Task: estimate the LAK result for NiWO₄ (nickel tungsten oxide) (space group P2/c) (+1% equibiaxial strain in (010)).
Answer: calculated band gap 1.97 eV
Experimentally, NiWO4 (P2/c) has an optical gap of 3.0 eV (from a Tauc plot that assumes an indirect gap, at room temperature, by optical absorption, on a platelet of compacted powder).

Q: What does PET-OMat-S (machine-learned potential) give for K₂SnHfSe₄ (space group P1̄)?
A: The shear modulus (Hill average) is 19.02 GPa, the Young's modulus (Hill average) is 48.38 GPa, the highest zone-centre vibration of the computed cell is 213.7 cm⁻¹, the energy relative to the P2/m order with 46% unlike pairs is 130.6 meV/atom, the Poisson's ratio (Hill average) is 0.272 and the longitudinal speed of sound in a polycrystal is 3.468 km/s.

Task: estimate the AM05 result for Ag₂ZnSiO₄ (space group I4̄).
Answer: volume 12.8 Å³/atom
As measured, Ag2ZnSiO4 (Pc) has a volume of 12.98 Å³/atom (diffraction).

Task: estimate the OFR2 result for BaRhSi (space group P2₁3).
Answer: density of states within about 0.4 eV of the Fermi level 0.692 states/eV per atom

Q: What does r2SCAN give for Eu₂InBi₅ (space group I4/mmm) (remark: not the ground state)?
A: The transverse speed of sound in a polycrystal is 1.118 km/s and the elastic Debye temperature is 120.1 K.

Q: What does MS1 give for Ni₃Sb (space group P6₃/mmc) (at 20 GPa)?
A: The density of states within about 0.2 eV of the Fermi level is 0.641 states/eV per atom.

Q: What does MACE-MPA-0 (machine-learned potential) give for Sc₂InS (space group R3̄m)?
A: The bulk modulus is 76 GPa.

Q: What does LDA give for MoMnFeZn (space group F4̄3m)?
A: The density of states within about 0.2 eV of the Fermi level is 1.025 states/eV per atom, the mean Fermi velocity is 1.913 10⁵ m/s, the spin polarisation near the Fermi level is -58.84 %, the largest spin moment on one atom is 0.514 μB, the magnetocrystalline anisotropy (positive for an easy axis) is 0.000 meV/atom and the magnetocrystalline anisotropy per volume (positive for an easy axis) is 0.000 MJ/m³.

Q: What does vdW-DF give for PdHCl6 (space group C2/m)?
A: The volume is 24.2 Å³/atom.

Task: estimate the r²SCAN+D3(BJ) result for SnAu₂Cl₈ (space group P1̄) (remark: doubtful).
Answer: hole mass (harmonic mean over directions) 1.280 m_e

Task: estimate the r2SCAN result for BaRhBiO6 (space group P-31m).
Answer: density 6.277 g/cm³, mean distance to the nearest neighbour 2.104 Å, lattice constant a 5.414 Å and lattice constant c 11.37 Å

Q: What does PBEsol give for Pd₆InGe (space group Fmmm)?
A: The energy of formation is -0.32 eV/atom.

Q: What does TASK give for Na₅BiO₅ (space group C2/m) (remark: doubtful)?
A: The hole mass (harmonic mean over directions) is 4.531 m_e.

Q: What does PET-MAD-S 1.6+D3(BJ) (machine-learned potential) give for C₂H₅F₆N₂As (space group P2₁/c)?
A: The lowest optical phonon at the zone centre (negative if imaginary) is 34.04 cm⁻¹.

Task: estimate the r2SCAN result for Al5S6 (space group C2/m).
Answer: density 2.853 g/cm³, mean distance to the nearest neighbour 2.428 Å, lattice constant a 6.169 Å, lattice constant b 10.64 Å, lattice constant c 6.161 Å and β of the conventional cell 109.6 °

Task: estimate the MACE-MPA-0 (machine-learned potential) result for WTiSn2Se8 (space group C2/m) (-0.5% biaxial strain in the (001) plane).
Answer: energy relative to the unstrained cell 0.236 meV/atom and mean in-plane stress, positive in tension -0.287 GPa

Task: estimate the LDA result for Co₄Au (space group I4/m) (ferromagnetic configuration).
Answer: net moment 1.27 μB/atom

Task: estimate the r²SCAN+rVV10 result for PbP (space group R3̄m).
Answer: volume 28.8 Å³/atom

Q: What does mBJ give for BaCdO₂ (space group P4/nmm)?
A: The mean electron mass is 0.35 m_e.

Task: estimate the SevenNet-0 (machine-learned potential) result for TiCu₂ (space group Cmcm) (-0.75% [001] uniaxial strain).
Answer: volume 13.3 Å³/atom

Task: estimate the PET-OMat-S (machine-learned potential) result for Ru2MoAl7Co (space group Cm).
Answer: volume 14.2 Å³/atom

Q: What does optPBE-vdW give for CsK₂Cr₃Te₆ (space group C2/m) (ferromagnetic configuration)?
A: The net moment is 0.75 μB/atom.

Task: estimate the r2SCAN result for MnGe₂O₅ (space group P1̄) (at the lattice parameters of HgGe₂O₅).
Answer: mean distance to the nearest neighbour 1.838 Å and mean distance from the Mn site to its 7 nearest neighbours 2.396 Å

Q: What does optB88-vdW give for Ag₃AuZn₂O₈ (space group P1̄)?
A: The calculated band gap is 0.80 eV.